Experimentally, ZnTe (P63mc) has a volume of 27.59 Å³/atom (diffraction). With LDA, we obtain for wurtzite ZnTe an atomic volume of 27.3 Å^3/atom.